Computed values

At the HSE06 level, Ga₂Cd₃Cl₈ (C2/m) shows a calculated direct band gap of 3.85 eV and a calculated E_gap with SO coupling of 3.57 eV. At the r2SCAN+rVV10 level, IrSe₂ (iridium(IV) selenide) (P1̄) shows a calculated direct band gap of 0.65 eV and a calculated E_gap with SO coupling of 0.40 eV. Experimentally, IrSe2 (Pnma) has a band gap of 1.0 eV (powder, 300 K, optical absorption). According to HSE06, C₄H₁₂Cu₃Mo₂N₂O₁₀ (P1̄) has a calculated direct band gap of 3.52 eV. At the HSE06 level, ReRb₂OCl₅ (I4mm) shows a calculated direct band gap of 2.15 eV, a calculated E_gap with SO coupling of 2.13 eV and a calculated direct gap Eg,dir with spin-orbit coupling included of 2.21 eV.